Calculated properties

Q: What does HSE06+D4 give for CuGaSiO4 in Cc (ε_biax = -1.5% in the (001) plane)?
A: The calculated band gap is 1.65 eV.

Task: estimate the GW (G₀W₀@PBE) result for MgZnO2 in P3m1 (+1.5% biaxial strain in the (0001) plane, other dimensions held).
Answer: calculated smallest direct gap 3.281 eV
Experimentally, MgZnO2 (alloy, P63mc) has a band gap of 4.5 eV (film).

Task: estimate the PET-OMAD-S (machine-learned potential) result for WMo2N3 in Cmc2_1 (remark: without LO-TO splitting).
Answer: highest optical phonon frequency at Γ 629 1/cm

Task: estimate the DFT-LDA result for cubic thallous bromide in Pm-3m (same cell size and shape as TlI).
Answer: reciprocal of the direction-averaged inverse hole effective mass 0.399 mₑ
When unstrained TlBr (cubic, Pm-3m) is measured, the hole mass is 0.7 m_e (polaron).